DFT results

MgAg2SiS4 [I-42m], at 4 GPa by DFT-HSE06 => volume 20.6 Å³ per atom
Al2CoCu [P4/mmm, no. 123] by PET-OMat-S (machine-learned potential) => volume 12.4 Å³ per atom
Cs2S3Si [C2/m, no. 12] by PET-OMAD-S (machine-learned potential) => volume 32.3 Å³ per atom
BaBi2CaI2O4 [Amm2, no. 38] by MACE-MPA-0 (machine-learned potential) => volume 24.4 Å³ per atom
CuSiO3 [Pmma], +3% uniaxial strain along [010] by rVV10 (remark: not the ground state) => volume 11.9 Å³ per atom [observed: unstrained CuSiO3 (R-3): volume 15.50 Å³/atom (diffraction)]
Sc3Bi2AgSe8 [R3m] by DFT-r2SCAN => volume 27.6 Å³ per atom
MgCdTe2 [R3m], -2% uniaxial strain along [0001] by BEEF-vdW => volume 35.7 Å³ per atom
Ga3N2Sb [Cmc21, no. 36] by DFT (LDA) => volume 15.3 Å³ per atom
Hf2NSc [P63/mmc, no. 194] by MS1 => volume 17.6 Å³ per atom
h-zirconium ruthenium phosphide by DFT-PBEsol => volume 14.9 Å³ per atom
A15 V3Au [Pm-3n] by DFT-PBEsol => volume 13.9 Å³ per atom [observed: V3Au (Pm-3m): volume 15.57 Å³/atom (diffraction)]
HfNi2Si2 [I4/mmm, no. 139], -2% uniaxial strain along [001] by DFT-HSE06 => volume 13.3 Å³ per atom
AsLa2Te [P4/mmm, no. 123] by HISS => volume 31.6 Å³ per atom
TaNiSi4 [R-3m] by DFT (LDA) => volume 14.3 Å³ per atom
Ni5Sb [Cmmm, no. 65] by DFT-HSE06 => volume 11.8 Å³ per atom
BiCl6LiRb2 [Fm-3m, no. 225] by DFT-HSE06 => volume 29.3 Å³ per atom
As6Hf2HgLa2Zn [Pm, no. 6] by PET-OMat-S (machine-learned potential) => volume 23.5 Å³ per atom
hexagonal delafossite CuO2Y, +0.8% biaxial strain in the (10-10) plane by DFT-r2SCAN => volume 15.5 Å³ per atom
Mo3Se7TaTe [P3m1, no. 156], at 1.5 GPa by optB88-vdW => volume 21.7 Å³ per atom
CsO8RbSrTe2 [R3m, no. 160] by DFT-PBEsol => volume 18.5 Å³ per atom
AgGeS2Se [C2/m, no. 12] by r2SCAN+D3(BJ) => volume 23.0 Å³ per atom
PbSSeSn [P2/m, no. 10], -0.8% biaxial strain in the (010) plane by MACE-MPA-0 (machine-learned potential) => volume 27.5 Å³ per atom
Al4GaSb5 [Imm2, no. 44] by N12 => volume 28.6 Å³ per atom
CdCu4O6Sr [Pmm2, no. 25] by DFT-r2SCAN => volume 12.5 Å³ per atom
Ag3Al5 [Pmm2, no. 25] by DFT (LDA) => volume 15.8 Å³ per atom
HgS5Zn4 [R3m, no. 160] by PET-MAD-S 1.6 (machine-learned potential) => volume 20.8 Å³ per atom
Ge4PbSeTe4 [I4/mmm, no. 139] by rev-vdW-DF2 => volume 28.4 Å³ per atom
PbZn4S3Se2 [C2/m] by PET-MAD-S 1.6 (machine-learned potential) => volume 19.8 Å³ per atom
AlInO6W [P-31c, no. 163], +1% biaxial strain in the (0001) plane by MACE-MPA-0 (machine-learned potential) => volume 11.6 Å³ per atom
L12 Rh3Zr by r2SCAN-L => volume 15.5 Å³ per atom [observed: volume 14.68 Å³/atom (diffraction)]
NaNCO [R3m] by vdW-DF2 => volume 14.2 Å³ per atom [observed: volume 13.93 Å³/atom (diffraction)]
Ge2HfNb [Imm2, no. 44] by DFT-PBEsol => volume 18.8 Å³ per atom